{"formula": "WMoO6", "sg": "P4/mmm", "xc": "GGA-PBE", "volume [Å³ per atom]": 14}
{"formula": "Heusler Co2MnGa", "sg": "Fm-3m", "observed": "saturation moment per atom 1.012 μB (L21 full Heusler (Cu2MnAl type), magnetometry)", "xc": "r²SCAN", "net magnetic moment [μB per atom]": 1.1}
{"formula": "hexagonal Y2O2S", "xc": "MACE-MPA-0 (machine-learned potential)", "lowest optical phonon at the zone centre (negative if imaginary) [cm⁻¹]": 122.9}
{"formula": "hexagonal Pb2Al2Ni7", "sg": "P-6m2, no. 187", "xc": "LDA", "density of states within about 0.4 eV of the Fermi level [states/eV per atom]": 0.598}